Simulation summary

Compound  Symmetry  Theory  Energy of formation [eV/atom]  lab value
MnSb2O6  P321  r2SCAN+U  -1.8  -
Ce2H2ICl3  No. 156  r2SCAN+rVV10  -1.9  -
LiNiGeO4  No. 74  r2SCAN+U  -1.7  -
Nb2CrMn5B2  No. 127  r²SCAN  -0.2  -
K2NiSe2  No. 71  r2SCAN+rVV10  -1.0  -
CaPt2InSi  No. 129  r²SCAN  -1.0  -
Nb4Rh3Ir  No. 47  r²SCAN  -0.5  -
Zr32C31  No. 221  r²SCAN  -1.0  -
C16H24Mn2N2O10  No. 2  r2SCAN+rVV10  -0.6  -
CaPt2O6  No. 162  r²SCAN  -1.1  -
CuInZrS3  No. 11  r²SCAN  -1.1  -
AgPdNpO6  No. 15  r²SCAN  -1.5  -
Ba3Ti2NbO9  P-3m1  r2SCAN+U  -3.4  -
Rh2CrSi  I4/mmm  r²SCAN  -0.6  -
C8H13CdCl2N5O4  No. 2  r2SCAN+rVV10  -0.5  -
AgTcCl4  P-1  r2SCAN+rVV10  -0.9  -
CdAlBO4  No. 82  r²SCAN  -2.5  -
C16H13ClN2O3  No. 9  r2SCAN+rVV10  -0.2  -
NaAcOsO6  No. 149  r²SCAN  -1.9  -
Cr3SCl7  No. 156  r2SCAN+U+rVV10  -1.3  -
ordered AgTe0.5S0.5  No. 4  r²SCAN  0.0  -
Zr6NiC4  No. 63  r²SCAN  -0.9  -
ScHf3Ge4  No. 6  r²SCAN  -0.7  -
V2Co3Ir3  No. 47  r²SCAN  -0.3  -
Sc2ZrRu  No. 71  r²SCAN  -0.4  -
ZrNi15Ge4  P4/mmm  r²SCAN  -0.3  -
RaF4  No. 166  r²SCAN  -2.5  -
Na2S5  No. 32  r²SCAN  -0.6  Na2S5 (Pnma): formation enthalpy -410 kJ/mol, or -0.61 eV/atom (powder, 298.15 K, experimental value quoted from the National Bureau of Standards tables)
AgRuO4  No. 2  r²SCAN  -0.6  -
SrHAsO4  No. 13  r²SCAN  -2.0  SrHAsO4 (phase not stated): formation enthalpy -1443 kJ/mol (298.15 K)
TiV3  No. 129  r²SCAN  0.0  -
MnRh2Zn  No. 225  r²SCAN  -0.5  -